Simulation summary

Y₃PtZn₃Si₂, thin (101̄0)-oriented layer, thickness ≈ 12 Å, indices referred to the ordered cell, La substituted for the outermost Y | AM05 | calculated band gap 0.0 eV
Cs2SnCl6 (P-3m1), (10-10) surface, 18.7 Å film | HSE06 hybrid DFT | calculated band gap 4.2 eV; vs measured: bulk Cs2SnCl6 (Fm-3m): optical gap 4.53 eV (powder, diffuse reflectance)
CaMgIn(001) surface (Pnma, No. 62), 17.5 Å thick film | HSE06 hybrid DFT | calculated band gap 0.0 eV
Zr4S7Se (Cm), sheet, 1 layer | TASK | calculated band gap 1.8 eV